At the HSE06 level, K2SiP2 (space group Ibam) shows a calculated direct band gap of 2.54 eV.
According to r2SCAN+rVV10, K2AgVSe4 (space group Fddd) has a calculated direct band gap of 1.30 eV.
At the r2SCAN+rVV10 level, PdCl2 (space group P-3m1) shows a calculated direct band gap of 1.34 eV.
According to HSE06, CsK2Au3Bi2 (space group C2/m) has a calculated direct band gap of 1.32 eV.
At the r2SCAN0 level, CsPO2F2 (space group Pnma) shows a calculated direct band gap of 8.50 eV, a volumetric mass density of 3.41 g/cc and an energy above the convex hull of competing phases of 5 meV atom⁻¹.
At the HSE06 level, PbBiO2I (space group Cmcm) shows a calculated direct band gap of 3.23 eV.
At the HSE06 level, Li4CrN3 (space group C2/m) shows a calculated direct band gap of 2.39 eV.
At the HSE06 level, NaAgHgO2 (space group Cc) shows a calculated direct band gap of 1.85 eV.
At the HSE06 level, Ca2AsN3 (space group Cmc2_1) shows a calculated direct band gap of 4.05 eV.
According to HSE06, ordered CsHg0.5Zn0.5F3 (space group P-6m2) has a calculated direct band gap of 4.45 eV.
At the HSEsol level, antifluorite K2S shows a calculated direct band gap of 3.52 eV, a volumetric mass density of 1.86 g/cc and an energy above the convex hull of competing phases of -180 meV atom⁻¹. In the lab, it shows a density of 1.805 g/cm³ (C1 (antifluorite)).
At the r2SCAN+U level, MnWF6 (space group R-3) shows a calculated direct band gap of 2.41 eV.
According to HSE06, Y3SnBr5 (space group C2/m) has a calculated direct band gap of 0.61 eV.
At the HSE06 level, Na2LiYBi2 (space group P-4m2) shows a calculated direct band gap of 1.94 eV and a calculated SOC-corrected band gap of 1.28 eV.
At the HSE06 level, Na3VO4 (space group P-43m) shows a calculated direct band gap of 5.77 eV.
According to HSEsol, Rb2CuInCl6 (space group Cc) (no spin) has a calculated direct band gap of 2.58 eV and a volumetric mass density of 3.56 g/cc.
According to HSE06, CaAlBO4 (space group I-4) has a calculated direct band gap of 7.36 eV, a volumetric mass density of 3.04 g/cc and an energy above the convex hull of competing phases of 174 meV atom⁻¹.
According to HSE06, GeIBr2 (space group C2/m) has a calculated direct band gap of 3.05 eV.
According to HSE06, ordered Cs0.5Li0.5Cl (space group P4/nmm) has a calculated direct band gap of 6.86 eV.
At the HSE06 level, Sr2YTaO6 (space group R-3) shows a calculated direct band gap of 5.56 eV, a volumetric mass density of 6.37 g/cc and an energy above the convex hull of competing phases of 10 meV atom⁻¹. Experiment gives Sr2YTaO6 (P21/c) a band gap of 4.7 eV (powder, diffuse reflectance).
At the HSE06 level, Sb2O3 (space group P2_1/c) shows a calculated direct band gap of 3.67 eV. Experiment gives Sb2O3 (orthorhombic, Pccn) an optical gap of 3.3 eV.
According to HSE06, Lu(OH)Cl2 (space group P2_1/m) has a calculated direct band gap of 6.33 eV.
At the HSE06 level, RbHSe (space group P4/nmm) shows a calculated direct band gap of 3.54 eV.
At the HSE06 level, AgTaO3 (space group R-3) shows a calculated direct band gap of 4.01 eV.